{"compound": "Hf2Nb4CN5", "space_group": "P3m1", "method": "vdW-DF-cx", "density of states within about 0.4 eV of the Fermi energy [states/eV per atom]": 0.380}
{"compound": "GaSeH", "space_group": "No. 1", "method": "HSE06+D3(BJ)", "V/N [Å^3/atom]": 20.3}
{"compound": "CdHg6S7", "space_group": "R3m", "method": "DFT-r2SCAN", "ΔEf [eV per atom]": -0.31}
{"compound": "HgGeF6", "space_group": "R-3m", "system": "on the lattice of HgHfF6", "method": "DFT-HSE06", "calculated Eg^dir [eV]": 4.188}
{"compound": "Cs₂Rb₂AuI₂Br", "space_group": "No. 65", "method": "DFT-r2SCAN", "ΔEf [eV per atom]": -1.52}
{"compound": "TiWPtAl₃", "space_group": "No. 38", "method": "DFT-HSE06", "softest optical mode frequency at q = 0 (negative if unstable) [cm-1]": 112.6}
{"compound": "In₂GaBSb₂P₂", "space_group": "No. 25", "method": "DFT-HSE06", "calculated band-gap energy [eV]": 0.00}
{"compound": "ilmenite-type ZnTiO₃", "space_group": "No. 148", "system": "under uniaxial strain of +2.25% in the [0001] direction", "method": "DFT (LDA)", "V/N [Å^3/atom]": 10.1}
{"compound": "Sr4GeTeI2", "space_group": "P2/m", "method": "rev-vdW-DF2", "V/N [Å^3/atom]": 38.5}
{"compound": "cassiterite (SnO₂)", "system": "(110) biaxial strain, ε∥ = +3.6%, ε⊥ = 0", "lab value": "unstrained SnO2 (P42/mnm): band gap 3.6 eV (300 K, optical)", "method": "HISS", "calculated Eg^dir [eV]": 3.074}
{"compound": "SrCa₂In₃Bi₆", "space_group": "No. 12", "method": "DFT-HSE06", "V/N [Å^3/atom]": 30.0}
{"compound": "VPbO₂", "space_group": "No. 166", "system": "under uniaxial strain of -2% in the [112̄0] direction", "method": "DFT (LDA)", "magnetization M [μ_B/atom]": 0.44}
{"compound": "Nb₂TeSe₃", "space_group": "No. 156", "method": "rVV10", "V/N [Å^3/atom]": 23.9}
{"compound": "C40 CrSi₂", "space_group": "No. 180", "lab value": "formation enthalpy -77.3 kJ/mol (298 K)", "method": "DFT-r2SCAN", "ΔEf [eV per atom]": -0.25}
{"compound": "TaNbGe", "space_group": "No. 69", "method": "vdW-DF-C09", "remark": "doubtful: it includes the strain energy of another functional's geometry", "ΔEf [eV per atom]": -0.32}
{"compound": "B27 TiSi", "system": "(100) biaxial strain, ε∥ = +1.6%, ε⊥ = 0", "lab value": "unstrained TiSi (Pnma): band gap 0 eV (metallic, no gap)", "method": "WC", "calculated band-gap energy [eV]": 0.00}
{"compound": "Pt₂SiGe₃", "space_group": "No. 156", "system": "at the lattice parameters of Sn₂SiGe₃", "method": "DFT-HSE06", "calculated band-gap energy [eV]": 0.00}
{"compound": "HfZr3O8", "space_group": "C222", "method": "DFT-r2SCAN", "ΔEf [eV per atom]": -3.72}
{"compound": "RuGa₂", "space_group": "No. 70", "system": "at p = 4.5 GPa", "method": "DFT-r2SCAN", "calculated Eg^dir [eV]": 1.190}
{"compound": "Pb₃S₂I₂", "space_group": "No. 12", "method": "DFT-r2SCAN", "a [angstrom]": 13.98, "lattice constant b [angstrom]": 4.291, "c [angstrom]": 8.453, "calculated density [g cm⁻³]": 6.236, "avg. NN distance rNN [angstrom]": 2.919, "conventional unit-cell parameter β [°]": 99.40}
{"compound": "L11 PtPd", "method": "DFT-HSE06", "softest optical mode frequency at q = 0 (negative if unstable) [cm-1]": 101.4}
{"compound": "Eu₂O₂Se", "space_group": "No. 164", "system": "under uniaxial strain of -2% in the [112̄0] direction", "method": "DFT-PBEsol", "density of states within about 0.2 eV of the Fermi energy [states/eV per atom]": 1.926, "electron spin polarization in an energy window around EF [%]": 98.13, "maximum spin magnetic moment on a single atom [μB]": 6.129, "strain energy [meV/atom]": 2.302, "longitudinal stress in uniaxial tension (+) or compression (−) [GPa]": -2.092}
{"compound": "AuAgCu₂", "space_group": "No. 139", "method": "PET-MAD-S 1.6 (machine-learned potential)", "single-crystal elastic constant C44 [GPa]": 61.67, "ν (Hill average)": 0.364, "polycrystalline longitudinal elastic wave velocity vl [km s⁻¹]": 3.741, "transverse elastic wave velocity in the polycrystal [km s⁻¹]": 1.728, "elastic Debye temperature θD [K]": 237.7}
{"compound": "In₆N₅As", "space_group": "No. 157", "method": "r2SCAN0", "calculated band-gap energy [eV]": 1.21}
{"compound": "Cs2P2SO5", "space_group": "Imm2", "system": "+2% biaxial strain in the (001) plane, other dimensions held", "method": "PET-OMat-S (machine-learned potential)", "strain energy [meV/atom]": 1.820, "avg. in-plane stress (+ = tension) [GPa]": 0.535}
{"compound": "NbNi₂In", "space_group": "No. 123", "method": "SCAN", "density of states within about 0.2 eV of the Fermi energy [states/eV per atom]": 0.564, "mean Fermi velocity ⟨vF⟩ [10⁵ m/s]": 3.799}
{"compound": "Co₃Al₂Ga", "space_group": "No. 164", "method": "DFT-PBEsol", "bulk elastic modulus [GPa]": 197}
{"compound": "CdSnGe₂P₄", "space_group": "No. 82", "system": "at the lattice parameters of CdZnGe₂P₄", "method": "DFT-PBEsol", "density of states within about 0.2 eV of the Fermi energy [states/eV per atom]": 0.570}
{"compound": "MgHfIrAl", "space_group": "No. 216", "method": "OFR2", "ΔEf [eV per atom]": -0.66}
{"compound": "wurtzite CdTe", "space_group": "No. 186", "lab value": "CdTe (F-43m): volume 34.01 Å³/atom (diffraction)", "method": "Stillinger-Weber (force field)", "V/N [Å^3/atom]": 34.0}
{"compound": "trirutile ZnTa₂O₆", "system": "under uniaxial strain of -1.5% in the [001] direction", "method": "DFT-PBEsol", "remark": "without LO-TO splitting", "highest-frequency Γ mode without LO–TO splitting [cm-1]": 876}
{"compound": "SrRuNi", "space_group": "No. 74", "method": "DFT-r2SCAN", "density of states within about 0.2 eV of the Fermi energy [states/eV per atom]": 0.881}